| Crystal | Symmetry | Case | Theory | Remark | Electron affinity [eV] | measured |
|---|---|---|---|---|---|---|
| ordered Ge0.5Si0.5O2 (100) surface | P-421m | 4.3 Å film | vdW-DF-C09 | - | 5.6 | - |
| MgO | F-43m | (110) surface, 8.2 Å film | AM05 | - | 2.3 | MgO (rocksalt, Fm-3m): electron affinity = 0.85 eV (300 K) |
| NaAgO (110) surface | I4/mmm | 19.9 Å film | PBEsol | - | 2.6 | - |
| ordered Sb2Te2.5Se0.5 (010) surface | Cm | 8.5 Å film | LDA | - | 4.2 | - |
| W2MoS3Se3 | Cm | two-dimensional structure, 2 layers | r2SCAN+rVV10 | doubtful | 4.2 | - |
| MgI2 | - | neutral I vacancy in a sheet, 36-atom cell | PBEsol | - | 3.3 | - |
| Ga3P2As (100) surface | I-4m2 | 3.9 Å film | PBEsol | - | 3.6 | - |
| cubic CsO4Cl | F-43m | (110) surface, 5.7 Å film | PBE | doubtful: the cells may differ in a second way, such as a distortion that only some of them made, so their differences needn't come from the stated change | 1.7 | - |
| tungstenite (tungsten(IV) sulfide) | P63/mmc | two-dimensional structure, 2 layers | rev-vdW-DF2 | - | 4.2 | WS2 (R3m): electron affinity = 3.62 eV (film, 1 layer, inverse photoemission with UPS) |
| 1T-stannic selenide | P-3m1 | two-dimensional structure, 4 layers | r2SCAN+rVV10 | - | 5.3 | SnSe2 (P-3m1): electron affinity = 5.18 eV (n-type) |
| Al3AsSb2 | Imm2 | (010) surface, 12.7 Å film | PBEsol | - | 4.3 | - |
| zincblende boron nitride (110) surface | - | 3.8 Å film | r²SCAN | - | 5.4 | BN (cubic, F-43m): electron affinity = -0.3 eV |